formula, space group, case, functional, remark, result, experimental value
rhombohedral LiLa2FeO6, R-3, -, PBEsol+U, not the ground state, magnetic moment 0.30 μ_B/atom, -
monoclinic AgCNS, -, under 16 GPa pressure, PET-MAD-S 1.6+D3(BJ) (machine-learned potential), -, average volume per atom 13.0 A^3/atom, AgCNS (C2/c) at ambient pressure: volume 17.71 Å³/atom (diffraction)